At the HSE06 + SOC level, hole-type charge carriers in zinc aluminum boride (ZnAl2B28) [P1] shows a Seebeck coefficient at 300 K (doping 1e+18 per cm³) of 574 μV/K, a Seebeck coefficient at 300 K (doping 1e+19 per cm³) of 376 μV/K, a Seebeck coefficient at 300 K (doping 1e+20 per cm³) of 189 μV/K and a Seebeck coefficient at 300 K (doping 1e+21 per cm³) of 53 μV/K. According to r2SCAN+U and HSE06, ureyite (NaCrSi2O6) has a static dielectric constant of 7.0. At the r2SCAN + SOC level, CuAu-ordered Ga0.5Al0.5As [P-4m2] shows a undoped Seebeck coefficient with scattering by density of states (900 K) of -695 μV/K. According to r2SCAN + SOC, hole-type charge carriers in gold tin phosphide (Au4SnP10) [R3m] (remark: The undoped crystal's own electrons and holes change the coefficient by 10 μV/K or more up to 10²⁰ per cm³ at 300 K, up to 10²⁰ at 600 K and up to 10²¹ at 900 K, and the second set's often at heavier doping and lower temperature too. Those values, of which some even have their sign reversed, hang on the overlap, and on giving electrons and holes the same relaxation time. r2SCAN can close a real gap. HSE06 gives these bands no gap) has a Seebeck coefficient at 600 K (doping 1e+18 per cm³) of -6 μV/K, a Seebeck coefficient at 600 K (doping 1e+19 per cm³) of -4 μV/K, a Seebeck coefficient at 600 K (doping 1e+20 per cm³) of 5 μV/K and a Seebeck coefficient at 600 K (doping 1e+21 per cm³) of 51 μV/K. According to r2SCAN+rVV10, B2S2O9 [C2] (T = 600 K) has a lattice thermal conductivity of 5.7 W/(m K), an isotopically pure lattice thermal conductivity of 5.7 W/(m K), a lattice thermal conductivity in 100 nm grains of 5.0 W/(m K), a lattice thermal diffusivity of 1.8 mm²/s, an isochoric heat capacity of 3.18 MJ/(m³ K) and a heat capacity weighted anharmonic linewidth percent of frequency of 2.1. According to r2SCAN + SOC, hole-type charge carriers in La2Ti2O7 (lanthanum dititanate) [P2_1] (remark: The holes are so heavy that they may hop rather than move in bands, which the calculation assumes) has a Seebeck coefficient at 900 K (doping 1e+18 per cm³) of 818 μV/K, a Seebeck coefficient at 900 K (doping 1e+19 per cm³) of 619 μV/K, a Seebeck coefficient at 900 K (doping 1e+20 per cm³) of 421 μV/K and a Seebeck coefficient at 900 K (doping 1e+21 per cm³) of 224 μV/K. At the DFT-r2SCAN level, ZrOSe [P213] (at 600 K) shows a median free path (heat carriers) of 22 nm, a median speed (heat carriers) of 2.7 km/s and a median lifetime (heat carriers) of 6.4 ps. According to r2SCAN + SOC, BaLaCuS3 [Pnma] (remark: The undoped crystal's own electrons and holes change the coefficient by 10 μV/K or more up to 10¹⁸ per cm³ at 900 K, and the second set's often at heavier doping and lower temperature too. Those values hang on the gap, and on giving electrons and holes the same relaxation time. r2SCAN usually makes a gap too narrow. HSE06 gives these bands a gap of 1.92 eV) has a undoped Seebeck coefficient (a, 900 K) of -636 μV/K, a undoped Seebeck coefficient (b, 900 K) of -473 μV/K and a undoped Seebeck coefficient (c, 900 K) of -581 μV/K. At the DFT-r2SCAN level, Tl6TeO12 [R-3] (at 300 K) shows a frequency below which heat is carried in 100 nm grains (50%) of 46 cm-1 and a frequency below which heat is carried in 100 nm grains (90%) of 333 cm-1. At the DFT-r2SCAN level, Ca2LaSbO6 [P2_1/c] shows a volume of 14.0 Å³ per atom. According to r2SCAN+U+rVV10 and HSE06, NH4V(NH3)O(PO4) [P2_1] has a static dielectric constant of 5.7. At the DFT-r2SCAN level, CaSi2B2O8 [P-1] shows a static dielectric constant of 15.9. Experiment gives CaSi2B2O8 (Pnma) a static permittivity of 6.74 (by parallel-plate capacitance, on a single crystal). According to DFT-r2SCAN, SrLaGaO4 (strontium lanthanum gallate) [I4mm] has a largest shear thickness coupling k2 of 5.3 %, a largest clamped film e31f of 1.15 C/m² and a largest harvesting figure of 6.8 GPa. According to DFT-r2SCAN, Ca3AsN [Pnma] (at 300 K) has a frequency below which heat is carried in 100 nm grains (50%) of 145 cm-1 and a frequency below which heat is carried in 100 nm grains (90%) of 396 cm-1. According to DFT-HSE06, Rb2NaTmCl6 [Fm-3m] has an electronic permittivity of 2.56, a refractive index of 1.60, a birefringence of 0.000, a reflectance below the gap of 0.053 and an electronic polarisability of 23.3 Å³ per formula unit. At the DFT-r2SCAN level, Cu2AlBS4 [I-4] shows a strongest infrared line of 602 cm-1, a strongest infrared line's intensity of 1124 km/mol, a total infrared intensity of 2834 km/mol and a highest polar longitudinal frequency of 631 cm-1. At the DFT-r2SCAN level, CuAuAl2Se4 [I-42m] shows an isochoric specific heat at 298 K of 0.293 J/(g K). At the r2SCAN+U and HSE06 level, MnH2P2O7 (manganese dihydrogen diphosphate) [C2/c] shows a strongest infrared line of 2818 cm-1, a strongest infrared line's intensity of 5514 km/mol, a total infrared intensity of 13041 km/mol and a highest polar longitudinal frequency of 2963 cm-1. According to DFT-r2SCAN, barium strontium oxide (Ba3Sr4O7) [Immm] has a rms displacement along one axis at 298 K (Ba) of 0.086 Å, a rms displacement along one axis at 298 K (Sr) of 0.089 Å and a rms displacement along one axis at 298 K (O) of 0.105 Å. At the DFT-r2SCAN level, FeSb2 (iron diantimonide) [Pnnm] shows a rms displacement at 298 K (Fe, a) of 0.070 Å, a rms displacement at 298 K (Fe, b) of 0.068 Å, a rms displacement at 298 K (Fe, c) of 0.077 Å, a rms displacement at 298 K (Sb, a) of 0.076 Å, a rms displacement at 298 K (Sb, b) of 0.075 Å and a rms displacement at 298 K (Sb, c) of 0.082 Å. According to r2SCAN + SOC, electrons as charge carriers in LaP2 (lanthanum diphosphide) [Cc] (remark: The undoped crystal's own electrons and holes change the coefficient by 10 μV/K or more up to 10¹⁸ per cm³ at 900 K, and the second set's often at heavier doping and lower temperature too. Those values hang on the gap, and on giving electrons and holes the same relaxation time. r2SCAN usually makes a gap too narrow. HSE06 gives these bands a gap of 1.02 eV) has a Seebeck coefficient at 600 K (doping 1e+18 per cm³) of -532 μV/K, a Seebeck coefficient at 600 K (doping 1e+19 per cm³) of -338 μV/K, a Seebeck coefficient at 600 K (doping 1e+20 per cm³) of -161 μV/K and a Seebeck coefficient at 600 K (doping 1e+21 per cm³) of -62 μV/K. At the DFT-r2SCAN level, orthorhombic Sm2TiO5 (T = 600 K) shows a lattice thermal conductivity within one 100 nm grain (a) of 2.0 W/(m K), a lattice thermal conductivity within one 100 nm grain (b) of 3.8 W/(m K) and a lattice thermal conductivity within one 100 nm grain (c) of 2.1 W/(m K). According to r2SCAN + SOC, BaAg2GeSe4 [I222] (remark: The undoped crystal's own electrons and holes change the coefficient by 10 μV/K or more up to 10¹⁸ per cm³ at 600 K and up to 10¹⁹ at 900 K, and the second set's often at heavier doping and lower temperature too. Those values hang on the gap, and on giving electrons and holes the same relaxation time. r2SCAN usually makes a gap too narrow. HSE06 gives these bands a gap of 0.93 eV) has a undoped conductivity over relaxation time (a, 300 K) of 0.00030 ×10¹⁸ per Ω m s, a undoped conductivity over relaxation time (a, 600 K) of 0.052 ×10¹⁸ per Ω m s, a undoped conductivity over relaxation time (a, 900 K) of 0.39 ×10¹⁸ per Ω m s, a undoped conductivity over relaxation time (b, 300 K) of 0.00028 ×10¹⁸ per Ω m s, a undoped conductivity over relaxation time (b, 600 K) of 0.047 ×10¹⁸ per Ω m s and a undoped conductivity over relaxation time (b, 900 K) of 0.34 ×10¹⁸ per Ω m s. At the r2SCAN+U level, bismuth nickel aluminum oxide (Bi2NiAlO6) [R3] (T = 300 K) shows a lattice thermal conductivity (a) of 4.5 W/(m K), a lattice thermal conductivity (b) of 4.5 W/(m K) and a lattice thermal conductivity (c) of 3.7 W/(m K). At the r2SCAN+U level, La2FeCrO6 [P21/c] (at 600 K) shows a cubic forces at classical thermal displacements percent of harmonic of 19, a four phonon percent of heat carrying phonons scattering of 11 and a tunnelling percent of conductivity of 25. According to HSE06 + SOC, electrons as charge carriers in BaSrZrSnO6 [F-43m] has a Seebeck coefficient at 600 K (doping 1e+18 per cm³) of -546 μV/K, a Seebeck coefficient at 600 K (doping 1e+19 per cm³) of -358 μV/K, a Seebeck coefficient at 600 K (doping 1e+20 per cm³) of -217 μV/K and a Seebeck coefficient at 600 K (doping 1e+21 per cm³) of -121 μV/K. According to r2SCAN + SOC, lanthanum copper tin selenide (La3CuSnSe7) [P6_3] has a undoped Seebeck coefficient (a, 900 K) of 81 μV/K and a undoped Seebeck coefficient (c, 900 K) of -685 μV/K. At the DFT-r2SCAN level, hP12-WB2 [P63/mmc] shows a resistivity rise at 300 K of 0.43 % per K, a resistivity at 77 K of 1.3 μΩ cm, a resistivity of 8nm wire along best of three axes at 300 K of 15 μΩ cm, a current weighted mean free path at 300 K of 11 nm, a Drude lifetime at 300 K of 13 fs and an electronic thermal conductivity by Wiedemann Franz at 300 K of 64 W/(m K). At the HSE06 + SOC level, hole-type charge carriers in lithium palladium oxide (Li2PdO2) [Immm] shows a Seebeck coefficient at 300 K (doping 1e+18 per cm³) of 709 μV/K, a Seebeck coefficient at 300 K (doping 1e+19 per cm³) of 511 μV/K, a Seebeck coefficient at 300 K (doping 1e+20 per cm³) of 320 μV/K and a Seebeck coefficient at 300 K (doping 1e+21 per cm³) of 152 μV/K. At the DFT-r2SCAN level, Sr2ZrGeO6 [Fm-3m] shows a volume of 12.4 Å³ per atom. At the DFT-r2SCAN level, RaAl4S7 [Pmn21] shows a highest phonon frequency of 555 cm-1, a mean phonon frequency of 260 cm-1, a Debye temperature of the mean phonon frequency of 499 K, a widest phonon gap of 22 cm-1, a zero point energy of 48.4 meV/atom and an isochoric specific heat at 298 K of 0.457 J/(g K). At the r2SCAN + SOC level, electrons as charge carriers in rocksalt yttrium phosphide (remark: The undoped crystal's own electrons and holes change the coefficient by 10 μV/K or more up to 10²⁰ per cm³ at 300 K, up to 10²⁰ at 600 K and up to 10²⁰ at 900 K, and the second set's often at heavier doping and lower temperature too. Those values hang on the overlap, and on giving electrons and holes the same relaxation time. r2SCAN can close a real gap. HSE06 gives these bands no gap) shows a highest power factor over relaxation time (300 K) of 3.2 ×10¹⁰ W/(m K² s), a highest power factor over relaxation time (600 K) of 12 ×10¹⁰ W/(m K² s) and a highest power factor over relaxation time (900 K) of 23 ×10¹⁰ W/(m K² s).